Simulation summary

## Ti<sub>3</sub>Nb<sub>2</sub>V<sub>2</sub>N<sub>7</sub> (space group #160)
r2SCAN meta-GGA results
volume per atom: 10 Å³/atom

## ordered In<sub>0.8</sub>Ga<sub>0.2</sub>N (space group #82), under biaxial strain of +2.4% in the (001) plane, other dimensions fixed
HSE12 results
theoretical E<sub>g</sub> (direct): 0.985 eV
strain energy: 16.86 meV per atom
mean in-plane stress (negative in compression): 7.502 GPa
observed: In0.8Ga0.2N (alloy, P63mc): band gap = 0.98 eV (film, 10 K, photoluminescence)

## SnMo<sub>3</sub>SSe<sub>7</sub> (space group #6)
r2SCAN+D3(BJ) results
ρ<sub>calc</sub>: 6.348 g/cm³
average nearest-neighbor distance ⟨d<sub>NN</sub>⟩: 2.525 angstrom
cell length a: 6.074 angstrom
unit-cell parameter b: 3.350 angstrom
lattice constant c: 12.75 angstrom
β (conventional cell): 90.00 °

## Ta<sub>2</sub>Nb<sub>7</sub> (space group #12), under 4 GPa
PET-OMAD-S (machine-learned potential) results
volume per atom: 17 Å³/atom

## UCr<sub>2</sub> (space group #227)
HSE06 hybrid DFT results
remark: without LO-TO splitting
highest Γ-point phonon frequency: 382 cm⁻¹

## TiSiO<sub>4</sub> (space group #88), uniaxial strain ε = +4.5% along [110]
MACE-MPA-0 (machine-learned potential) results
strain energy: 14.37 meV per atom
uniaxial stress (tension positive): 10.89 GPa

## BaTeSe<sub>2</sub> (space group #99)
DFT (PBEsol) results
bulk modulus B: 43 GPa

## FeGe<sub>2</sub>C<sub>6</sub>P<sub>6</sub> (space group #147), at the lattice parameters of FePb<sub>2</sub>C<sub>6</sub>P<sub>6</sub>
HSE06 hybrid DFT results
theoretical E<sub>g</sub> (direct): 1.719 eV

## Fe<sub>10</sub>CoPd (space group #2)
DFT (PBEsol) results
volume per atom: 12 Å³/atom

## ordered Hf<sub>3</sub>Zr<sub>0.5</sub>Ti<sub>0.5</sub>As (space group #123)
r2SCAN+D3(BJ) results
density of electronic states g(E) within roughly 0.2 eV on either side of the Fermi level: 0.808 states/eV per atom

## NbGe2 (space group I4/mmm), +0.75% biaxial strain in the (001) plane
HISS results
density of electronic states g(E) within roughly 0.2 eV on either side of the Fermi level: 0.238 states/eV per atom
⟨v<sub>F</sub>⟩: 9.025 10⁵ m/s
strain energy: 2.112 meV per atom
mean in-plane stress (negative in compression): 2.922 GPa

## AlNb4Mo5 (space group P4/mmm)
DFT (PBEsol) results
density of electronic states g(E) within roughly 0.2 eV on either side of the Fermi level: 0.933 states/eV per atom

## LaZr2Ru2 (space group I4/mmm)
r2SCAN meta-GGA results
ΔH<sub>f</sub>: -0.4 eV per atom

## Ga7AlTe3Se5 (space group P3m1)
HSE06+D3 results
theoretical E<sub>g</sub> (direct): 1.450 eV

## Ca<sub>8</sub>Pd<sub>5</sub>AuZn<sub>2</sub> (space group #42), Fmm2-ordered, unlike-pair fraction 33%
SevenNet-l3i5 (machine-learned potential) results
volume per atom: 25 Å³/atom

## ZrTiSi2 (space group Pmm2), at 6 GPa
SCAN results
density of electronic states g(E) within roughly 0.4 eV on either side of the Fermi level: 0.493 states/eV per atom